With SevenNet-l3i5 (machine-learned potential), we obtain for hexagonal gadolinium oxide (space group P-3m1, #164) a volume of 14.5 Å³ per atom. When Gd2O3 (Ia-3) is measured, the volume is 15.70 Å³/atom (diffraction).
Calculations on tetragonal ordered TlCl0.5Br0.5 (space group P4/mmm, #123) with PBE yield a volume of 31.4 Å³ per atom.
Calculations on Sc2GeSiO7 (space group Cm) with MACE-MPA-0 (machine-learned potential) yield a shear modulus (Hill average) of 59.82 GPa, a Young's modulus (Hill average) of 158.2 GPa, a Poisson's ratio (Hill average) of 0.322, a longitudinal speed of sound in a polycrystal of 7.850 km/s, a transverse speed of sound in a polycrystal of 4.021 km/s and an elastic Debye temperature of 580.2 K.
Calculations on rhombohedral AlGaO3 (space group R3c, #161) (+2% biaxial strain in the (11-20) plane) with PBEsol yield a lattice constant a of 4.948 Å, a lattice constant c of 13.47 Å, a density of 5.137 g/cm³, a mean distance to the nearest neighbour of 1.894 Å, a shortest distance from Ga to its first shell of neighbours of 1.914 Å and a longest distance from Ga to its first shell of neighbours of 2.136 Å.
Calculations on tetragonal Pb2ZrSnO6 (space group P4/mmm, #123) with SevenNet-0 (machine-learned potential) (remark: without LO-TO splitting) yield a highest zone-center phonon of 717 cm⁻¹.
With PBEsol, we obtain for Cu2InGaO4 (space group P-3m1) (-2.4% biaxial strain in the (0001) plane) a volume of 11.9 Å³ per atom.
Calculations on trigonal CSi5 (space group P-3m1, #164) with PBEsol yield a density of states within about 0.4 eV of the Fermi level of 0.140 states/eV per atom.
With PBEsol, we obtain for monoclinic ordered NiP0.5As0.5 (space group C2/m, #12) (at 2 GPa) a volume of 12.9 Å³ per atom.
Calculations on VPtSe2Te2 (space group P2/m) with PBE+D3(BJ) yield a density of states within about 0.2 eV of the Fermi level of 0.568 states/eV per atom, a spin polarisation near the Fermi level of 41.98 % and a largest spin moment on one atom of 1.526 μB.
With PBE+D3(BJ), we obtain for LiAgTe (space group F-43m) a theoretical band gap of 0.80 eV.
With LDA, we obtain for PdNi (space group R-3m) (+2% biaxial strain in the (0001) plane, other dimensions held) a magnetic moment of 0.51 μB per atom.
With LDA, we obtain for orthorhombic gallium antimonide (space group Cmcm, #63) (at 2 GPa) a density of states within about 0.2 eV of the Fermi level of 0.344 states/eV per atom, a mean Fermi velocity of 10.40 10⁵ m/s and an enthalpy relative to the R-3m structure of -204.3 meV/atom.